formula; symmetry; system; method; volume [A^3/atom]; experimental value
ordered LaGa0.5In0.5O3; R-3; -; MACE-MPA-0 (machine-learned potential); 13.2; -
ordered Hf0.5Zr0.5O2; Pc; under 3 GPa pressure; PBE; 11.7; -
Co6HfZr2Si6; C2/m; -0.75% [100] uniaxial strain; LDA; 12.8; -
TiTaO4; I4_1md; -; PET-OMat-S (machine-learned potential); 11.5; -
ordered Si0.5Ge2.5Sb4; Pm; -; LDA; 29.2; -
WP; Fm-3m; at 10 GPa; PBE; 14.6; WP (Pnma) at ambient pressure: volume = 14.39 Å³/atom (diffraction)
bismuth antimonate; P-4m2; under 15 GPa pressure; r2SCAN; 11.7; BiSbO4 (C2/c) at ambient pressure: volume = 12.86 Å³/atom (293 K, diffraction)
Si6GeC5; P31m; under biaxial strain of +2% in the (0001) plane; PET-OMat-S (machine-learned potential); 12.4; -
CuZnAs; F-43m; under biaxial strain of +2% in the (001) plane; PBE; 17.6; -
Hf2Zr2C3N; R-3m; -; PBEsol; 12.3; -
manganese selenogallate; I-42m; -; PET-OMat-S (machine-learned potential); 25.5; MnGa2Se4 (I-4): volume = 24.76 Å³/atom (diffraction)
niobium diarsenide; C2/m; -; PET-OMat-S (machine-learned potential); 18.6; volume = 18.01 Å³/atom (295 K, diffraction)
SrPbTi2O6; P4mm; -; PBEsol; 12.1; -
WN; Fm-3m; -; PBE; 10.3; WN (P-6m2): volume = 10.23 Å³/atom (diffraction)
Si2CGe; P3m1; under biaxial strain of -1.5% in the (0001) plane; PET-OMAD-S (machine-learned potential); 14.6; -
ordered PbS0.25Se0.75; Imm2; -; LDA; 32.8; -
NiCuSi4; P4/mmm; under 6 GPa pressure; revPBE; 14.0; -
LaMnZn2; P4/mmm; -1% [100] uniaxial strain; PBEsol; 18.3; -
GeSb2Se4; I-4m2; -; MACE-MPA-0 (machine-learned potential); 26.5; -
InAl5As6; P3m1; -; PBEsol; 23.7; -
zinc-blende GaN; F-43m; -; WC; 11.5; GaN (P63mc): volume = 11.52 Å³/atom (diffraction)
Cu5NiSn2; Pmm2; -; PET-OMat-S (machine-learned potential); 14.1; -
eta-AuSn4; Ccce; -; r2SCAN; 25.5; AuSn4 (Aea2): volume = 24.84 Å³/atom (diffraction)
NbMo5N6; C2/m; +3% [001] uniaxial strain; r2SCAN; 10.3; -
ordered HgS0.8Se0.2; R3m; -; Stillinger-Weber (force field); 25.7; -
TaAg3; Pm-3m; -; PW91; 18.0; -
aluminium antimonide; I-4m2; -; PBEsol; 22.6; AlSb (F-43m): volume = 28.86 Å³/atom (diffraction)
Ni4Ag3In3; P2/m; under biaxial strain of +2.25% in the (100) plane; PBE; 17.9; -
GeZr2O6; Immm; at 4 GPa; PET-MAD-S 1.6 (machine-learned potential); 10.2; -
WNb3Se7Te; P3m1; under biaxial strain of -1.5% in the (0001) plane; r2SCAN+D3(BJ); 21.8; -
Ti3MoSi4; Pm; -; r2SCAN; 14.5; -
Sr2TiRuO6; P4/mmm; -; PET-OMat-S (machine-learned potential); 12.3; -